Relaxed structures from a DFT study of Pb on Nb's site in LiNbO3 (R3c)

They can include metastable forms and reference structures, such as a clean host or a free molecule. Learned potentials proposed many of the starting structures, and made any amorphous part.

A periodic cell (Li16Nb15O48Pb, charge -1), relaxed in r2SCAN with forces of up to 0.22 eV/Å left:
80
Lattice="-5.1376 -8.8986 0 -10.2753 0 0 -5.1376 -2.9662 -9.2559" pbc="T T T"
Li -17.966 -7.418 -9.253
Li -12.852 -7.426 -9.251
Li -15.421 -11.849 -9.248
Li -5.136 -2.965 -9.235
Nb -17.96 -10.37 -8.553
Nb -12.865 -10.365 -8.555
Nb -15.414 -5.96 -8.555
Nb -10.272 -5.931 -8.541
O -14.537 -10.552 -7.677
O -9.391 -10.479 -7.725
O -17.281 -8.831 -7.674
O -12.168 -8.834 -7.677
O -14.425 -7.315 -7.669
O -9.291 -7.302 -7.666
O -11.956 -6.108 -7.67
O -6.819 -6.119 -7.684
O -14.658 -4.422 -7.733
O -9.584 -4.393 -7.666
O -6.777 -2.887 -7.727
O -11.842 -2.841 -7.677
Li -15.414 -8.903 -6.923
Li -10.303 -8.9 -6.905
Li -7.687 -4.483 -6.916
Li -12.821 -4.441 -6.907
Nb -12.839 -7.4 -6.222
Nb -7.724 -7.417 -6.223
Nb -10.266 -2.978 -6.222
Pb -5.135 -2.971 -6.248
O -16.086 -10.325 -5.35
O -8.691 -8.795 -5.354
O -13.548 -5.87 -5.36
O -8.433 -5.903 -5.354
O -11.22 -4.35 -5.351
O -11.061 -10.173 -5.343
O -13.842 -8.768 -5.349
O -16.317 -7.602 -5.343
O -11.178 -7.544 -5.343
O -6.214 -4.498 -5.348
O -13.547 -3.126 -5.344
O -8.59 -3.123 -5.347
Li -12.854 -10.362 -4.617
Li -10.275 -5.933 -4.586
Li -5.154 -5.95 -4.612
Li -12.827 -1.481 -4.611
Nb -15.413 -8.897 -3.923
Nb -10.303 -8.946 -3.933
Nb -12.872 -4.399 -3.936
Nb -7.651 -4.446 -3.935
O -9.594 -7.362 -3.061
O -11.851 -5.801 -3.062
O -9.376 -4.634 -3.068
O -11.96 -9.051 -2.996
O -6.819 -9.088 -3.047
O -14.733 -7.352 -3.044
O -6.733 -5.828 -2.997
O -4.264 -4.617 -3.048
O -12.136 -2.92 -2.993
O -7.002 -2.902 -3.038
O -9.278 -1.361 -3.042
O -4.152 -1.387 -3.045
Li -12.84 -7.388 -2.302
Li -7.73 -7.425 -2.305
Li -10.256 -2.985 -2.307
Li -5.136 -2.968 -2.279
Nb -10.277 -5.936 -1.675
Nb -5.145 -5.938 -1.597
Nb -7.71 -1.473 -1.597
Nb -2.563 -1.481 -1.597
O -13.537 -8.841 -0.722
O -8.412 -8.839 -0.749
O -11.279 -7.284 -0.747
O -6.126 -7.304 -0.73
O -13.729 -6.098 -0.747
O -8.605 -6.126 -0.744
O -10.939 -4.389 -0.745
O -5.824 -4.39 -0.72
O -8.693 -2.86 -0.749
O -3.565 -2.849 -0.721
O -11.171 -1.654 -0.724
O -6.032 -1.661 -0.714

A periodic cell (Li16Nb15O48Pb, charge +1), relaxed in r2SCAN with forces of up to 0.33 eV/Å left:
80
Lattice="-5.1376 -8.8986 0 -10.2753 0 0 -5.1376 -2.9662 -9.2559" pbc="T T T"
Li -12.825 -7.362 -9.221
Li -7.716 -7.402 -9.218
Li -10.224 -3.041 -9.248
Nb -17.721 -10.32 -8.669
Nb -15.448 -5.959 -8.562
Nb -12.847 -10.339 -8.528
Nb -10.262 -5.956 -8.54
O -11.708 -2.852 -7.761
O -6.775 -2.916 -7.754
O -17.212 -8.809 -7.675
O -14.428 -7.294 -7.668
O -9.291 -7.336 -7.667
O -11.966 -6.1 -7.689
O -6.855 -6.116 -7.701
O -14.768 -4.403 -7.715
O -9.588 -4.417 -7.655
O -14.486 -10.53 -7.632
O -12.147 -8.825 -7.631
O -8.984 -10.623 -7.279
Li -12.863 -4.36 -7.067
Li -15.379 -8.869 -6.874
Li -7.787 -4.528 -6.944
Li -10.287 -8.866 -6.78
Nb -7.718 -7.399 -6.214
Nb -12.856 -7.348 -6.24
Pb -5.381 -3.07 -6.17
Nb -10.278 -2.969 -6.228
O -13.606 -2.518 -6.072
O -16.051 -10.309 -5.352
O -13.553 -5.724 -5.402
O -8.589 -3.171 -5.361
O -11.102 -10.174 -5.346
O -13.85 -8.692 -5.337
O -8.73 -8.722 -5.323
O -16.327 -7.599 -5.323
O -11.217 -7.528 -5.32
O -8.462 -5.899 -5.345
O -6.242 -4.655 -5.296
O -11.347 -4.282 -5.338
Li -10.243 -5.954 -4.652
Li -12.899 -10.34 -4.594
Li -7.675 -10.265 -4.638
Li -15.383 -5.999 -4.575
Nb -15.418 -8.893 -3.914
Nb -10.324 -8.924 -3.91
Nb -7.696 -4.474 -3.901
Nb -12.792 -4.585 -3.847
O -6.83 -9.096 -3.06
O -9.466 -4.639 -3.076
O -4.263 -4.612 -3.085
O -12.242 -2.911 -3.149
O -4.184 -1.395 -3.068
O -11.978 -9.063 -2.979
O -14.739 -7.327 -3.039
O -9.61 -7.346 -3.048
O -7.037 -2.932 -3.046
O -9.277 -1.346 -3.036
O -11.916 -5.907 -2.94
O -6.781 -5.835 -2.925
Li -12.901 -7.495 -2.304
Li -7.725 -7.483 -2.324
Li -5.153 -2.989 -2.27
Li -10.315 -2.929 -2.334
Nb -5.164 -5.954 -1.587
Nb -10.16 -5.899 -1.644
Nb -7.717 -1.481 -1.575
Nb -2.608 -1.492 -1.63
O -8.378 -8.834 -0.756
O -11.191 -1.733 -0.804
O -13.525 -8.847 -0.664
O -11.15 -7.339 -0.745
O -6.072 -7.32 -0.668
O -8.536 -6.089 -0.713
O -10.974 -4.443 -0.738
O -5.814 -4.404 -0.721
O -8.719 -2.86 -0.737
O -3.579 -2.862 -0.734
O -6.033 -1.696 -0.729
O -13.749 -6.166 -0.64
Li -10.313 -0.118 -0.05

A periodic cell (Li16Nb15O48Pb, charge +3), relaxed in r2SCAN with forces of up to 0.32 eV/Å left:
80
Lattice="-5.1376 -8.8986 0 -10.2753 0 0 -5.1376 -2.9662 -9.2559" pbc="T T T"
Li -12.809 -7.451 -9.211
Li -10.223 -3.006 -9.221
Nb -17.728 -10.336 -8.666
Nb -15.341 -5.983 -8.589
Nb -12.915 -10.388 -8.51
Nb -10.305 -5.864 -8.539
Li -10.355 -8.725 -8.091
O -14.596 -4.435 -7.791
O -17.285 -8.824 -7.659
O -12.213 -8.838 -7.654
O -9.225 -7.243 -7.712
O -14.551 -10.558 -7.617
O -14.457 -7.305 -7.605
O -11.927 -6.155 -7.602
O -6.796 -6 -7.619
O -9.59 -4.36 -7.649
O -11.841 -2.852 -7.65
O -9.312 -10.398 -7.451
O -6.72 -2.808 -7.533
Li -15.421 -8.919 -6.852
Li -12.775 -4.475 -6.9
Li -7.771 -4.348 -6.9
O -9.795 -9.512 -6.358
Nb -7.654 -7.217 -6.381
Pb -5.11 -3.218 -6.258
Nb -12.841 -7.466 -6.184
Nb -10.318 -2.993 -6.183
O -8.758 -8.97 -5.491
O -16.109 -10.351 -5.295
O -13.869 -8.8 -5.312
O -16.403 -7.658 -5.331
O -8.498 -5.973 -5.274
O -13.528 -5.915 -5.32
O -6.251 -4.613 -5.278
O -11.276 -4.365 -5.315
O -13.598 -3.158 -5.323
O -8.62 -3.187 -5.319
O -11.188 -7.706 -5.235
Li -15.395 -6.042 -4.587
Li -10.337 -5.92 -4.638
Li -12.844 -1.572 -4.556
Li -8.015 -1.537 -4.465
Nb -15.502 -8.903 -3.909
Nb -12.873 -4.48 -3.881
Nb -7.677 -4.454 -3.895
Nb -10.282 -8.771 -3.764
O -14.787 -7.354 -3.052
O -7.039 -2.882 -3.067
O -4.214 -1.387 -3.119
O -11.968 -9.091 -2.994
O -6.897 -9.088 -3.037
O -11.84 -5.852 -2.999
O -9.43 -4.621 -3.002
O -4.279 -4.642 -3.019
O -12.184 -2.935 -3
O -9.312 -1.327 -2.984
O -9.502 -7.359 -2.93
O -6.804 -5.825 -2.906
Li -12.908 -7.395 -2.392
Li -10.315 -2.906 -2.369
Li -5.144 -2.956 -2.302
Li -7.68 -7.442 -2.18
Nb -5.174 -5.96 -1.624
Nb -10.235 -5.784 -1.629
Nb -7.756 -1.464 -1.567
Nb -2.581 -1.506 -1.598
O -3.626 -2.833 -0.752
O -8.371 -8.845 -0.681
O -11.208 -7.319 -0.729
O -13.781 -6.168 -0.667
O -8.636 -6.109 -0.654
O -11.044 -4.401 -0.657
O -8.712 -2.914 -0.745
O -11.199 -1.691 -0.725
O -6.068 -1.679 -0.702
O -13.552 -8.858 -0.628
O -6.111 -7.291 -0.622
O -5.794 -4.473 -0.602
Li -2.688 -4.44 -0.109
Li -10.332 -0.052 -0.124

A periodic cell (Li16Nb15O48Pb, atomic moments summing to 0.8 μB), relaxed in r2SCAN with forces of up to 0.21 eV/Å left:
80
Lattice="-5.1376 -8.8986 0 -10.2753 0 0 -5.1376 -2.9662 -9.2559" pbc="T T T"
Li -7.707 -7.415 -9.252
Li -15.422 -11.852 -9.247
Nb -17.963 -10.365 -8.556
Nb -12.871 -10.374 -8.558
Nb -15.416 -5.958 -8.558
Nb -10.27 -5.924 -8.541
O -14.537 -10.552 -7.672
O -9.4 -10.474 -7.72
O -12.156 -8.859 -7.658
O -17.289 -8.822 -7.669
O -14.424 -7.324 -7.668
O -9.277 -7.287 -7.661
O -11.949 -6.13 -7.658
O -6.802 -6.103 -7.662
O -14.629 -4.429 -7.738
O -9.593 -4.385 -7.661
O -6.772 -2.897 -7.726
O -11.849 -2.831 -7.675
Li -15.428 -8.911 -6.921
Li -10.279 -8.867 -6.942
Li -7.716 -4.474 -6.916
Li -12.795 -4.444 -6.92
Pb -5.119 -2.999 -6.297
Nb -12.88 -7.411 -6.239
Nb -7.719 -7.424 -6.219
Nb -10.272 -2.967 -6.22
O -13.537 -5.885 -5.351
O -6.217 -4.495 -5.359
O -11.247 -4.344 -5.359
O -16.094 -10.319 -5.346
O -11.085 -10.172 -5.339
O -13.852 -8.776 -5.345
O -8.707 -8.789 -5.341
O -16.318 -7.6 -5.336
O -11.181 -7.62 -5.344
O -8.423 -5.892 -5.347
O -13.561 -3.118 -5.342
O -8.599 -3.124 -5.344
Li -17.962 -10.368 -4.619
Li -12.891 -10.362 -4.603
Li -5.152 -5.953 -4.604
Li -10.279 -5.926 -4.585
Nb -15.422 -8.895 -3.913
Nb -10.27 -8.892 -3.867
Nb -12.867 -4.405 -3.921
Nb -7.678 -4.442 -3.916
O -11.841 -5.81 -3.068
O -9.392 -4.629 -3.062
O -4.267 -4.614 -3.057
O -6.83 -9.094 -3.043
O -11.948 -9.043 -2.987
O -14.74 -7.348 -3.043
O -9.57 -7.339 -3.04
O -6.739 -5.814 -2.99
O -12.138 -2.924 -2.984
O -7.003 -2.891 -3.048
O -9.28 -1.355 -3.033
O -4.167 -1.391 -3.041
Li -12.845 -7.382 -2.306
Li -7.712 -7.415 -2.292
Li -10.255 -2.976 -2.309
Li -5.141 -2.973 -2.265
Nb -10.282 -5.917 -1.641
Nb -5.146 -5.936 -1.596
Nb -7.711 -1.47 -1.594
Nb -2.557 -1.485 -1.592
O -13.534 -8.835 -0.719
O -8.412 -8.836 -0.747
O -11.274 -7.279 -0.742
O -6.131 -7.3 -0.728
O -13.726 -6.097 -0.749
O -8.606 -6.114 -0.731
O -10.954 -4.377 -0.736
O -5.818 -4.388 -0.716
O -8.696 -2.859 -0.744
O -3.564 -2.844 -0.717
O -11.17 -1.651 -0.71
O -6.036 -1.662 -0.709
Li -5.137 -8.893 -0.004
Li -7.701 -4.451 -0.004

A periodic cell (Li16Nb15O48Pb, charge +2, atomic moments summing to 0.9 μB), relaxed in r2SCAN with forces of up to 0.66 eV/Å left:
80
Lattice="-5.1376 -8.8986 0 -10.2753 0 0 -5.1376 -2.9662 -9.2559" pbc="T T T"
Li -12.811 -7.363 -9.215
Li -7.715 -7.403 -9.211
Li -10.18 -3.088 -9.246
Nb -17.622 -10.32 -8.747
Nb -12.872 -10.333 -8.542
Nb -10.256 -5.977 -8.545
Nb -15.436 -5.935 -8.536
O -6.839 -2.945 -7.774
O -17.235 -8.841 -7.662
O -9.279 -7.337 -7.658
O -11.958 -6.145 -7.689
O -6.841 -6.124 -7.681
O -9.62 -4.418 -7.658
O -11.767 -2.871 -7.732
O -14.52 -10.54 -7.649
O -12.172 -8.842 -7.621
O -14.436 -7.275 -7.643
O -14.757 -4.358 -7.641
O -9.094 -10.529 -7.411
Li -12.802 -4.466 -7.127
Li -7.838 -4.552 -6.963
Li -15.382 -8.878 -6.856
Li -10.349 -8.797 -6.776
O -13.698 -2.178 -6.258
Nb -12.862 -7.361 -6.225
Nb -7.71 -7.408 -6.206
Pb -5.49 -3.079 -6.183
Nb -10.271 -2.968 -6.224
O -11.087 -10.186 -5.353
O -13.536 -5.741 -5.384
O -8.58 -3.186 -5.366
O -16.053 -10.316 -5.34
O -13.846 -8.714 -5.327
O -8.72 -8.745 -5.316
O -16.322 -7.615 -5.319
O -11.211 -7.554 -5.315
O -8.461 -5.912 -5.335
O -6.231 -4.699 -5.259
O -11.385 -4.262 -5.35
Li -10.255 -5.958 -4.676
Li -12.893 -10.35 -4.58
Li -15.352 -6.024 -4.565
Li -7.602 -10.209 -4.547
Nb -15.401 -8.899 -3.905
Nb -10.298 -8.912 -3.891
Nb -7.68 -4.496 -3.882
Nb -12.779 -4.598 -3.824
O -9.469 -4.619 -3.076
O -4.251 -4.619 -3.08
O -12.229 -2.913 -3.138
O -4.164 -1.404 -3.072
O -11.961 -9.078 -2.982
O -6.81 -9.103 -3.043
O -14.735 -7.33 -3.034
O -9.589 -7.349 -3.045
O -7.039 -2.942 -3.038
O -9.265 -1.346 -3.016
O -11.887 -5.92 -2.927
O -6.778 -5.844 -2.903
Li -12.902 -7.499 -2.362
Li -7.713 -7.497 -2.32
Li -5.142 -3 -2.28
Li -10.309 -2.901 -2.333
Nb -10.13 -5.844 -1.668
Nb -5.138 -5.968 -1.567
Nb -7.705 -1.482 -1.569
Nb -2.598 -1.502 -1.62
O -8.372 -8.836 -0.766
O -11.082 -7.364 -0.766
O -11.18 -1.738 -0.779
O -13.71 -6.169 -0.665
O -8.528 -6.082 -0.716
O -10.956 -4.451 -0.696
O -5.801 -4.409 -0.723
O -3.568 -2.867 -0.723
O -8.714 -2.842 -0.699
O -6.027 -1.702 -0.723
O -13.505 -8.84 -0.646
O -6.058 -7.316 -0.636
Li -10.305 -0.106 -0.076

A periodic cell (Li16Nb15O48Pb, charge -3), relaxed in r2SCAN with forces of up to 0.48 eV/Å left:
80
Lattice="-5.1376 -8.8986 0 -10.2753 0 0 -5.1376 -2.9662 -9.2559" pbc="T T T"
Li -5.15 -2.973 -9.137
Nb -12.876 -10.356 -8.561
Nb -17.95 -10.346 -8.559
Nb -15.402 -5.967 -8.56
Nb -10.267 -5.923 -8.538
O -9.353 -10.384 -7.809
O -14.606 -4.477 -7.821
O -6.842 -2.892 -7.828
O -14.541 -10.527 -7.67
O -17.256 -8.819 -7.673
O -12.158 -8.798 -7.682
O -14.424 -7.325 -7.665
O -9.295 -7.305 -7.676
O -11.955 -6.079 -7.68
O -6.836 -6.126 -7.688
O -9.558 -4.387 -7.677
O -11.813 -2.846 -7.682
Li -15.408 -8.896 -6.933
Li -10.306 -8.927 -6.917
Li -7.655 -4.451 -6.933
Li -12.853 -4.396 -6.927
Nb -12.807 -7.387 -6.215
Nb -7.734 -7.388 -6.217
Nb -10.275 -2.997 -6.218
Pb -5.131 -2.963 -6.084
O -8.683 -8.802 -5.37
O -13.554 -5.857 -5.372
O -8.571 -3.114 -5.37
O -16.054 -10.322 -5.332
O -11.182 -9.916 -5.313
O -13.842 -8.737 -5.33
O -16.325 -7.616 -5.327
O -11.169 -7.415 -5.329
O -8.531 -5.958 -5.331
O -6.358 -4.728 -5.32
O -11.105 -4.407 -5.329
O -13.263 -3.141 -5.322
Li -12.892 -10.353 -4.609
Li -17.933 -10.341 -4.611
Li -15.399 -5.978 -4.608
Li -10.266 -5.928 -4.507
Nb -7.628 -4.462 -3.952
Nb -15.408 -8.888 -3.925
Nb -10.328 -8.933 -3.942
Nb -12.845 -4.363 -3.945
O -14.727 -7.336 -3.051
O -9.579 -7.327 -3.068
O -11.833 -5.815 -3.065
O -9.387 -4.627 -3.069
O -4.271 -4.587 -3.087
O -6.971 -2.88 -3.083
O -4.149 -1.403 -3.085
O -6.815 -9.078 -3.049
O -9.265 -1.354 -3.046
O -11.945 -9.004 -2.91
O -6.755 -5.825 -2.915
O -12.101 -2.927 -2.921
Li -7.77 -7.406 -2.282
Li -12.811 -7.341 -2.276
Li -10.227 -3.018 -2.279
Li -5.131 -2.959 -2.297
Nb -10.271 -5.928 -1.704
Nb -5.138 -5.929 -1.604
Nb -7.702 -1.467 -1.603
Nb -2.561 -1.473 -1.601
O -8.44 -8.818 -0.795
O -11.268 -7.279 -0.759
O -13.692 -6.07 -0.794
O -8.592 -6.12 -0.763
O -10.938 -4.378 -0.764
O -8.677 -2.887 -0.791
O -13.542 -8.86 -0.708
O -6.088 -7.292 -0.718
O -5.805 -4.373 -0.718
O -3.565 -2.837 -0.719
O -6.023 -1.662 -0.714
O -11.178 -1.624 -0.717
Li -10.297 -8.858 -0.001
Li -7.713 -4.473 -0.007
Li -12.8 -4.441 -0.004

A periodic cell (Li16Nb15O48Pb, charge -2, atomic moments summing to 0.9 μB), relaxed in r2SCAN with forces of up to 0.26 eV/Å left:
80
Lattice="-5.1376 -8.8986 0 -10.2753 0 0 -5.1376 -2.9662 -9.2559" pbc="T T T"
Li -17.955 -7.416 -9.254
Li -12.854 -7.438 -9.252
Li -15.429 -11.841 -9.25
Li -5.14 -2.967 -9.204
Nb -17.958 -10.362 -8.558
Nb -12.875 -10.366 -8.56
Nb -15.409 -5.969 -8.56
Nb -10.273 -5.931 -8.537
O -9.376 -10.428 -7.778
O -14.626 -4.462 -7.785
O -6.823 -2.899 -7.786
O -14.546 -10.546 -7.675
O -17.271 -8.826 -7.674
O -12.167 -8.826 -7.675
O -14.425 -7.327 -7.67
O -9.295 -7.308 -7.67
O -11.959 -6.101 -7.673
O -6.826 -6.125 -7.683
O -9.576 -4.394 -7.669
O -11.835 -2.845 -7.675
Li -15.414 -8.904 -6.922
Li -10.31 -8.902 -6.908
Li -7.684 -4.484 -6.918
Li -12.824 -4.428 -6.91
Nb -12.831 -7.399 -6.221
Nb -7.729 -7.41 -6.222
Nb -10.271 -2.986 -6.221
Pb -5.137 -2.974 -6.182
O -8.688 -8.802 -5.357
O -13.556 -5.87 -5.361
O -8.585 -3.12 -5.354
O -16.076 -10.327 -5.34
O -11.117 -10.06 -5.325
O -13.846 -8.76 -5.339
O -16.323 -7.611 -5.334
O -11.176 -7.496 -5.342
O -8.474 -5.926 -5.35
O -6.282 -4.607 -5.331
O -11.179 -4.377 -5.347
O -13.422 -3.136 -5.328
Li -17.947 -10.37 -4.603
Li -12.871 -10.352 -4.606
Li -5.152 -5.969 -4.602
Li -10.275 -5.934 -4.559
Nb -15.413 -8.896 -3.921
Nb -10.315 -8.948 -3.935
Nb -7.643 -4.452 -3.938
Nb -12.869 -4.388 -3.937
O -9.593 -7.347 -3.07
O -11.845 -5.811 -3.067
O -9.385 -4.635 -3.071
O -4.275 -4.608 -3.062
O -6.989 -2.893 -3.054
O -4.151 -1.4 -3.059
O -6.82 -9.085 -3.045
O -11.958 -9.035 -2.96
O -14.729 -7.352 -3.043
O -6.744 -5.833 -2.963
O -12.124 -2.925 -2.962
O -9.279 -1.364 -3.04
Li -12.833 -7.376 -2.295
Li -7.746 -7.422 -2.299
Li -10.249 -2.999 -2.3
Li -5.136 -2.968 -2.28
Nb -10.279 -5.937 -1.692
Nb -5.145 -5.935 -1.597
Nb -7.708 -1.475 -1.597
Nb -2.566 -1.482 -1.595
O -8.434 -8.834 -0.774
O -11.278 -7.285 -0.757
O -13.714 -6.082 -0.771
O -8.605 -6.127 -0.755
O -10.942 -4.388 -0.758
O -8.684 -2.88 -0.77
O -13.542 -8.85 -0.719
O -6.116 -7.303 -0.728
O -5.823 -4.385 -0.717
O -3.568 -2.851 -0.718
O -6.028 -1.663 -0.712
O -11.173 -1.646 -0.724

A periodic cell (Li16Nb15O48Pb, charge +3), relaxed in r2SCAN with forces of up to 0.28 eV/Å left:
80
Lattice="-5.1376 -8.8986 0 -10.2753 0 0 -5.1376 -2.9662 -9.2559" pbc="T T T"
Li -12.766 -7.459 -9.158
Li -10.268 -3 -9.208
O -13.8 -4.635 -8.835
Nb -15.664 -6.198 -8.745
Nb -17.919 -10.378 -8.473
Nb -12.864 -10.377 -8.528
Nb -10.235 -5.928 -8.531
O -9.378 -10.598 -7.688
O -12.191 -8.845 -7.652
O -9.233 -7.338 -7.688
O -14.448 -7.143 -7.66
O -11.805 -2.886 -7.673
O -6.688 -2.902 -7.721
O -14.517 -10.574 -7.64
O -17.26 -8.869 -7.617
O -11.891 -6.156 -7.647
O -6.855 -6.089 -7.59
O -9.551 -4.41 -7.649
Li -10.301 -8.877 -7.082
Li -15.358 -8.908 -6.867
Li -7.686 -4.407 -6.93
Li -12.623 -4.468 -6.805
Nb -12.83 -7.373 -6.211
Nb -7.713 -7.406 -6.226
Nb -10.245 -2.985 -6.217
Pb -5.182 -2.903 -6.143
O -8.696 -8.851 -5.362
O -13.885 -8.736 -5.388
O -13.529 -5.845 -5.358
O -13.557 -3.173 -5.395
O -16.047 -10.348 -5.321
O -16.356 -7.625 -5.319
O -11.174 -7.544 -5.312
O -8.476 -5.943 -5.274
O -6.182 -4.51 -5.332
O -11.226 -4.343 -5.342
O -8.567 -3.189 -5.33
O -11.162 -10.156 -5.229
Li -13.005 -10.363 -4.887
Li -15.381 -5.968 -4.635
Li -10.367 -5.926 -4.628
Li -12.756 -1.534 -4.63
Nb -10.173 -8.946 -4.048
Nb -7.718 -4.578 -3.965
Nb -15.401 -8.906 -3.911
Nb -12.858 -4.405 -3.92
O -11.776 -5.772 -3.062
O -9.191 -1.363 -3.053
O -6.79 -9.118 -3.013
O -14.718 -7.373 -3.048
O -9.535 -7.369 -3.029
O -6.721 -5.865 -3.005
O -4.214 -4.672 -3.003
O -6.926 -2.964 -3.016
O -12.149 -2.892 -3.016
O -4.17 -1.381 -3.03
O -11.925 -8.908 -2.93
O -9.318 -4.585 -2.915
Li -10.269 -2.934 -2.584
Li -12.856 -7.218 -2.431
Li -7.654 -7.481 -2.269
Li -5.018 -3.066 -2.229
Nb -7.415 -1.478 -1.957
Nb -10.235 -6.118 -1.704
Nb -5.172 -5.977 -1.611
Nb -2.574 -1.48 -1.593
O -8.406 -8.857 -0.725
O -11.319 -7.357 -0.735
O -6.202 -7.307 -0.742
O -13.759 -6.354 -0.734
O -8.649 -6.102 -0.66
O -11.092 -4.514 -0.695
O -5.761 -4.432 -0.703
O -3.545 -2.874 -0.735
O -11.159 -1.685 -0.652
O -5.999 -1.691 -0.723
O -8.609 -2.767 -0.581
O -8.598 -0.463 -0.413
Li -2.784 -4.591 -0.108
Li -5.328 -8.825 -0.016

A periodic cell (Li16Nb15O48Pb, charge +1), relaxed in r2SCAN with forces of up to 0.30 eV/Å left:
80
Lattice="-5.1376 -8.8986 0 -10.2753 0 0 -5.1376 -2.9662 -9.2559" pbc="T T T"
Li -10.238 -11.817 -9.227
Nb -17.947 -10.356 -8.551
Nb -12.851 -10.376 -8.56
Nb -10.233 -5.938 -8.578
Nb -15.39 -5.927 -8.532
O -14.554 -10.579 -7.702
O -9.381 -10.52 -7.681
O -12.192 -8.853 -7.65
O -17.27 -8.833 -7.66
O -9.257 -7.302 -7.71
O -11.935 -6.159 -7.701
O -6.806 -6.102 -7.698
O -11.881 -2.851 -7.662
O -6.813 -2.921 -7.742
O -14.432 -7.311 -7.626
O -14.623 -4.421 -7.617
O -9.622 -4.409 -7.637
Li -12.723 -4.512 -7.085
Li -10.283 -8.894 -7.04
Li -15.425 -8.921 -6.935
Li -7.732 -4.479 -6.902
Nb -12.908 -7.343 -6.265
Nb -10.266 -2.937 -6.256
Pb -5.222 -2.933 -6.253
Nb -7.693 -7.378 -6.247
O -16.04 -10.261 -5.395
O -11.158 -10.122 -5.418
O -8.731 -8.74 -5.406
O -8.439 -5.878 -5.379
O -13.538 -5.772 -5.382
O -11.442 -4.2 -5.366
O -13.816 -8.717 -5.314
O -16.327 -7.586 -5.316
O -11.184 -7.457 -5.317
O -6.206 -4.49 -5.33
O -8.645 -3.163 -5.331
Li -17.815 -10.066 -4.713
Li -5.14 -5.925 -4.589
Li -10.253 -5.818 -4.637
O -3.64 -2.569 -4.618
Li -7.755 -1.504 -4.604
Nb -10.405 -8.804 -4.118
Nb -15.368 -8.889 -3.914
Nb -7.654 -4.489 -3.922
Nb -12.796 -4.474 -3.819
O -4.144 -1.739 -3.487
O -6.832 -9.154 -3.092
O -9.411 -4.713 -3.09
O -11.901 -9.098 -2.994
O -9.583 -7.458 -3.01
O -14.716 -7.368 -3.015
O -11.867 -5.864 -3.01
O -6.735 -5.861 -2.99
O -4.246 -4.679 -3.034
O -7.042 -2.936 -3.03
O -9.261 -1.366 -3.041
O -12.043 -3.014 -2.882
Li -7.721 -7.482 -2.325
Li -10.159 -3.051 -2.316
Li -5.175 -3.067 -2.284
Li -12.835 -7.446 -2.228
Nb -10.226 -5.958 -1.618
Nb -5.142 -5.955 -1.589
Nb -7.69 -1.48 -1.593
Nb -2.458 -1.509 -1.602
O -8.412 -8.885 -0.823
O -3.569 -2.831 -0.773
O -13.519 -8.847 -0.725
O -11.271 -7.297 -0.729
O -6.125 -7.325 -0.707
O -13.733 -6.116 -0.716
O -8.568 -6.126 -0.73
O -10.889 -4.409 -0.704
O -5.817 -4.397 -0.74
O -8.693 -2.847 -0.71
O -6.004 -1.666 -0.741
O -11.133 -1.618 -0.665
Li -10.264 -8.898 -0.043
Li -12.81 -4.459 -0.015
Li -7.668 -4.451 -0.016
